crystal & symmetry & system & functional & mean atomic volume [Å³ per atom] & observed \\
\hline
InBN2 & R3m & - & PBEsol & 10.4 & - \\
tetragonal Rb3TaSe4 & I-42m & - & PBE & 46.9 & - \\
monoclinic sodium chromium oxide & C2/m & - & r²SCAN & 10.1 & - \\
monoclinic CdHg5S6 & Pm & -0.75% biaxial strain in the (001) plane & PET-OMat-S (machine-learned potential) & 26.6 & - \\
trigonal Sr2PH & P3m1 & - & PET-OMat-S (machine-learned potential) & 29.9 & - \\
4H-Ge & P63/mmc & - & r²SCAN & 22.9 & Ge (Fd-3m): volume = 22.63 Å³/atom (298 K, diffraction) \\
tetragonal Ti2Nb2Co5Ni & P4/mmm & +0.75% uniaxial strain along [110] & SevenNet-0 (machine-learned potential) & 13.3 & - \\
trigonal SnGeO4 & P321 & - & PBEsol & 20.4 & - \\
tetragonal Ba3RuNiO7 & I4mm & - & PBE+U & 14.9 & - \\
tetragonal BaSnO2 & P4mm & - & PBE & 19.4 & - \\
orthorhombic Ca2AuSbS4 & Pmmm & at 1.5 GPa & PET-OMat-S (machine-learned potential) & 21.9 & - \\
B20 cobalt monosilicide & - & - & r²SCAN & 10.5 & - \\
CoNi7Ge4Si4 & Pm & -2% biaxial strain in the (010) plane & SevenNet-0 (machine-learned potential) & 12.7 & - \\
rhombohedral Ho3Gd2Mn15 & R-3m & - & PBE+U & 17.4 & - \\
tetragonal iron disilicide & P4/mmm & +1.5% uniaxial strain along [100] & PBE & 12.8 & unstrained FeSi2 (P4/mmm): volume = 12.47 Å³/atom (diffraction) \\
fluorite-type LaH2 & Fm-3m & - & AM05 & 14.7 & volume = 15.17 Å³/atom (diffraction) \\
Hf5CN4 & R-3m & +1.5% biaxial strain in the (0001) plane & PBEsol & 11.7 & - \\
tetragonal ditantalum pentoxide & I4/mmm & - & PBEsol & 18.8 & Ta2O5 (Pmmm): volume = 12.73 Å³/atom (diffraction) \\
monoclinic TlAu3S2 & C2/m & - & PBE & 27.1 & - \\
CsCl-type iron monoaluminide & - & - & PET-OMat-S (machine-learned potential) & 11.9 & volume = 12.32 Å³/atom (diffraction) \\
Cu & Fm-3m & - & MEAM (force field) & 11.8 & volume = 11.81 Å³/atom (diffraction) \\
andalusite (Al2SiO5) & - & +1.5% uniaxial strain along [001] & rigid-ion Morse (force field) & 10.6 & unstrained Al2SiO5 (Pnnm): volume = 10.69 Å³/atom (diffraction) \\
rocksalt yttrium monoarsenide & - & -0.75% uniaxial strain along [001] & PBE & 24.6 & unstrained YAs (Fm-3m): volume = 24.21 Å³/atom (diffraction) \\
monoclinic Zn4S3O & Cm & +1.2% biaxial strain in the (010) plane & PBEsol & 17.4 & - \\